DFT results

At the HSE03 level, a 2D sheet of Bi<sub>2</sub>InSbTe<sub>6</sub> (ε<sub>biax</sub> = +1.5% in plane) (remark: doubtful) shows an ionization energy of 5.57 eV.

As measured, unstrained BaFI (P4/nmm) has a volume of 28.74 Å³/atom (diffraction). According to DFT (PBE), matlockite-type BaFI (-1.5% [110] uniaxial strain) has an average volume per atom of 30.8 Å³ per atom.

At the DFT (r2SCAN) level, ordered Ga<sub>0.75</sub>Al<sub>0.25</sub>N (Cmmm) shows an average volume per atom of 9.1 Å³ per atom.

According to DFT (PBEsol), HfNb<sub>3</sub>Si<sub>4</sub> (Pmmn) has a DOS near E<sub>F</sub> (about ±0.4 eV) of 0.485 states/eV per atom.

At the DFT (LDA) level, ordered HfSSe<sub>0.5</sub>Te<sub>0.5</sub> (Cm) (under +0.75% shear between [010] and [100]) shows a DOS near E<sub>F</sub> (about ±0.4 eV) of 0.184 states/eV per atom, a strain energy per atom of 0.074 meV per atom and a σ<sub>shear</sub> of 0.140 GPa.

Measurements on Nb2O5 (C2/c) find a volume of 11.91 Å³/atom (diffraction). At the DFT (LDA) level, ζ-Nb<sub>2</sub>O<sub>5</sub> shows an average volume per atom of 11.6 Å³ per atom.

At the DFT (r2SCAN) level, Ga<sub>6</sub>P<sub>2</sub>AsSb<sub>3</sub> (Pmm2) shows a calculated direct band gap of 0.486 eV.

According to DFT (r2SCAN), W<sub>3</sub>Co<sub>3</sub>SnGeSi<sub>2</sub> (Pm) (remark: doubtful: it includes the strain energy of another functional's geometry) has a formation energy of 0.11 eV atom⁻¹.

According to SCAN, Sn<sub>2</sub>SbVO<sub>6</sub> (Pmm2) has a DOS near E<sub>F</sub> (about ±0.2 eV) of 0.161 states/eV per atom, a degree of spin polarisation around E<sub>F</sub> of 42.05 % and a maximum spin magnetic moment on a single atom of 0.982 μ_B.

In experiments on K (Im-3m), the volume is 75.62 Å³/atom (diffraction). According to DFT (PBE), fcc K has an average volume per atom of 73.9 Å³ per atom.

According to DFT (PBEsol), L10 PtNi (P4/mmm) (at 8 GPa) (remark: without LO-TO splitting) has a highest optical phonon frequency at Γ of 277 cm⁻¹.

According to DFT (PBE), Au<sub>5</sub>FBr<sub>4</sub> (I4/mmm) has a DOS near E<sub>F</sub> (about ±0.2 eV) of 0.250 states/eV per atom.

At the DFT (PBEsol) level, InSbPAs (Pmm2) (on the lattice of InGaPAs) shows a lowest Γ-point phonon frequency excluding acoustic modes (imaginary reported as negative) of -74.27 cm⁻¹.

According to MACE-MPA-0+D3(BJ) (machine-learned potential), In3GaP4 (P-43m) (-2% uniaxial strain along [110]) has a strain energy per atom of 2.833 meV per atom and a σ (uniaxial, tension positive) of -1.875 GPa.

At the DFT (PBEsol) level, RbSb2 (Fd-3m) (on the lattice of KSb2) (remark: doubtful) shows a DOS near E<sub>F</sub> (about ±0.2 eV) of 0.899 states/eV per atom.

At the DFT (LDA) level, ScInAlN<sub>3</sub> (C2/m) ((100) biaxial strain, ε = -3.6%) shows an average volume per atom of 10.2 Å³ per atom.

At the DFT (PBEsol) level, Sr2ScBiO6 (C2/c) shows an average volume per atom of 13.7 Å³ per atom.

According to MACE-MPA-0 (machine-learned potential), LaPb<sub>2</sub>TaO<sub>6</sub> (C2/m) ((001) biaxial strain, ε = -1.2%) has a strain energy per atom of 2.053 meV per atom and an average in-plane stress (tensile positive) of -1.762 GPa.

Experiment gives SrRuO3 (Pnma) at ambient pressure a volume of 12.08 Å³/atom (diffraction). According to PET-OMat-S (machine-learned potential), cubic SrRuO<sub>3</sub> (pressurized to 3 GPa) (remark: not the ground state) has an average volume per atom of 12.3 Å³ per atom.

At the DFT (LDA) level, ordered Ge<sub>0.5</sub>Si<sub>2.5</sub>N<sub>4</sub> (I-4) (remark: doubtful) shows a m<sub>h</sub>* (harmonic average over directions) of 1.276 mₑ.

At the DFT (PBEsol) level, NiSi2 (Fm-3m) (at 6 GPa) shows a DOS near E<sub>F</sub> (about ±0.2 eV) of 0.293 states/eV per atom and a mean Fermi speed of 6.419 10⁵ m/s.

At the DFT (PBE) level, a 2D sheet of CuSnO<sub>2</sub> (ε<sub>biax</sub> = +1.6% in plane) shows a calculated E<sub>g</sub> of 0.00 eV.

Measurements on NiO (R-3m) find an ordered moment of 2 μB (rhombohedral, for Ni, neutron diffraction). At the DFT (r2SCAN) level, NiO (R-3m) shows a maximum spin magnetic moment on a single atom of 1.560 μ_B.

According to PBE+D3(BJ), Ta<sub>4</sub>RuS<sub>8</sub> (P-3m1) has a formation energy of -1.04 eV atom⁻¹.